DFT results

We ran DFT (r2SCAN) on In4AlP3As2 (space group Imm2) and found that its harmonic average of the effective mass of holes over crystal directions is 0.344 mₑ and its median optical excitation energy is 4.339 eV.
When ScHfAu4Si2 (space group Amm2) is calculated with HSE12s+SOC, the density of states within about 0.2 eV of the Fermi energy is 0.227 states/eV per atom.
When ScHf$_{2}$Cr$_{9}$ (space group R$\bar{3}$m) is calculated with DFT (r2SCAN), the mean atomic volume is 14.0 Å³/atom.
We ran PET-OMAD-S (machine-learned potential) on Sr$_{2}$Cu$_{2}$SiGe$_{3}$ (space group Amm2) and found that its mean atomic volume is 19.7 Å³/atom.
We ran OFR2 on Fe$_{2}$Pt$_{2}$Pd$_{5}$ (space group C2/m) (FM ordering) and found that its density of states within about 0.4 eV of the Fermi energy is 0.895 states/eV per atom, its spin polarisation near the Fermi level is -17.56 % and its largest local spin magnetic moment μ$_{spin}$ is 3.232 μB.
We ran DFT-LDA on CoPd$_{3}$ (space group R$\bar{3}$m) (10 GPa) and found that its mean atomic volume is 12.8 Å³/atom.
We ran DFT (r2SCAN) on Hf$_{3}$ScGe$_{4}$Sb$_{4}$ (space group P$\bar{1}$) and found that its density of states within about 0.4 eV of the Fermi energy is 0.382 states/eV per atom and its relative energy E$_{rel}$ (reference: I4mm ordering) is 0.511 meV per atom.
When β-PbO (space group Pbcm) (at 1 GPa) is calculated with DD-RSH-CAM, the theoretical minimum direct band gap is 3.392 eV. As measured, PbO (P4/nmm) at ambient pressure has a smallest direct gap of 2.84 eV (300 K, optical absorption).
When Ca$_{3}$Au$_{2}$Hg$_{2}$Sb$_{4}$ (space group P$\bar{3}$m1) is calculated with CAM-B3LYP, the theoretical band gap is 1.42 eV.
When hexagonal palladium monotelluride is calculated with DFT (r2SCAN), the B$_{0}$ is 105 GPa.
We ran PET-OMat-S (machine-learned potential) on Sn$_{3}$MgS$_{4}$ (space group Pm$\bar{3}$m) and found that its ΔH$_{f}$ is -0.59 eV atom⁻¹.
When BeHg$_{4}$Se$_{5}$ (space group I$\bar{4}$) is calculated with hybrid DFT (HSE06), the theoretical band gap is 0.60 eV.
We ran DFT-LDA on chalcopyrite silver gallium disulfide (space group I$\bar{4}$2d) and found that its electron effective mass is 0.12 mₑ.
We ran MACE-MPA-0 (machine-learned potential) on NiW$_{8}$ (space group I4/mmm) and found that its C$_{44}$ is 111.3 GPa, its polycrystalline Poisson's ratio ν (Hill average) is 0.360, its polycrystalline P-wave velocity is 4.907 km/s, its speed of sound (shear waves, polycrystal) is 2.297 km/s and its Debye temperature from elastic constants is 308.3 K.
When CS$_{14}$ (space group R$\bar{3}$m) (1.5 GPa) is calculated with rVV10, the mean atomic volume is 23.4 Å³/atom. In the lab, CS14 (R-3m) at ambient pressure shows a volume of 25.30 Å³/atom (diffraction).
We ran PET-OMat-S (machine-learned potential) on PdRu$_{6}$Sn$_{4}$ (space group P3m1) and found that its mean atomic volume is 17.2 Å³/atom.
When ordered PdSe$_{0.875}$S$_{0.125}$ (space group P1) (3 GPa) is calculated with DFT (r2SCAN) (remark: doubtful: the average over energy may be far from the value at the Fermi level itself, and can even change the other way), the density of states within about 0.4 eV of the Fermi energy is 0.318 states/eV per atom.
When NiAs-type IrSn (3 GPa) is calculated with hybrid DFT (HSE06), the theoretical band gap is 0.00 eV.
We ran hybrid DFT (HSE06) on SnPb$_{2}$TeO$_{4}$Br$_{2}$ (space group Amm2) (+2.4% biaxial strain parallel to (100)) and found that its theoretical minimum direct band gap is 2.475 eV, its harmonic average of the effective mass of holes over crystal directions is 1.263 mₑ, its strain energy is 5.901 meV per atom and its average in-plane normal stress (+ tensile, − compressive) is 1.820 GPa.
We ran HSE06+D3(BJ) on C$_{10}$H$_{10}$Cl$_{2}$CdN$_{6}$O$_{2}$ (space group P$\bar{1}$) (remark: doubtful: it includes the strain energy of another functional's geometry) and found that its ΔH$_{f}$ is -0.29 eV atom⁻¹.
When SnSc4Te7 (space group P-3m1) is calculated with r2SCAN+rVV10, the harmonic average of the effective mass of holes over crystal directions is 0.516 mₑ.
We ran rMS-RPBEl on Hf4NbWN6 (space group Amm2, no. 38) and found that its density of states within about 0.4 eV of the Fermi energy is 0.310 states/eV per atom.
We ran GW (G₀W₀@PBEsol) on cubic potassium chlorostannate and found that its theoretical minimum direct band gap is 4.924 eV.
We ran hybrid DFT (HSE06) on h-boron nitride (space group P6$_{3}$/mmc) (uniaxial [1$\bar{1}$00] strain of +0.5%) and found that its theoretical band gap is 4.76 eV. In experiments on unstrained BN (hexagonal, P63/mmc), the band gap is 5.9 eV.